Calculated properties

- Hf4ZrN5 in R-3m, at 3 GPa: DFT-PBEsol length of lattice vector a 3.173 angstrom, cell length c 38.89 angstrom, calculated density 12.86 g/cm³, mean distance to the closest neighbouring atom 2.233 angstrom, shortest Zr–X distance (X in the first shell) 2.281 angstrom, longest Zr–neighbour distance in the first coordination sphere 2.281 angstrom
- Mn3Fe2Ni5 in P4/mmm, #123, ε_biax = -0.75% in the (001) plane: PET-OMat-S (machine-learned potential) atomic volume 11.9 Å³/atom
- Cu5Ni in P-6m2, #187: DFT-r2SCAN N(E) within ~0.2 eV of E_F 0.438 states/eV per atom, spin polarisation of the electronic states near the Fermi level -16.08 %, maximum local spin moment 0.308 μ_B
- Ge2Ga2Te5 in P-3m1, #164, +1.6% (0001) biaxial strain, out-of-plane dimension fixed: rev-vdW-DF2 average in-plane stress (σ_xx + σ_yy)/2 (tensile > 0) 1.528 GPa
- RhRuAl2 in P4/mmm, #123, using the RhCoAl2 cell parameters: DFT-PBE mean distance to the closest neighbouring atom 2.542 angstrom, average distance from the Ru site to its 8 nearest neighbors 2.542 angstrom
- platinum(IV) selenide, sheet, in-plane uniaxial ε = +1%, ⊥ shortest lattice translation: DFT-PBEsol wavenumber of the lowest-lying optical phonon at the Brillouin zone centre (negative if imaginary) 176.7 cm-1
- silicon dioxide in I41/amd, #141: HSE06@PBE computed direct band gap 9.162 eV; vs measured: SiO2 (P42/mnm): optical gap = 8.75 eV (single crystal, 290 K, optical absorption threshold)
- InS, sheet, +2.4% uniaxial strain along a shortest lattice vector, other dimensions held: PBE+D3(BJ)+SOC conduction band minimum below the vacuum level 4.48 eV
- M-yttrium orthotantalate in C2/c, #15: DFT-PBE formation energy per atom -3.25 eV/atom; vs measured: formation enthalpy = -2067 kJ/mol (powder, 298 K, oxide melt solution calorimetry)
- ScIn2GaO6 in R3, #146, +3% (0001) biaxial strain, out-of-plane dimension fixed: DFT-PBE computed direct band gap 1.903 eV
- NbW6 in Fmmm, #69, under uniaxial strain of +1% in the [001] direction: PET-OMat-S (machine-learned potential) strain energy 1.502 meV/atom, longitudinal stress in uniaxial tension (+) or compression (−) 2.988 GPa
- rubidium fluoride in Fm-3m, #225, under uniaxial strain of +1% in the [110] direction: GW (G0W0 from PBE) computed E_gap 9.28 eV; vs measured: unstrained RbF (cubic NaCl, Fm-3m): band gap = 10.0 eV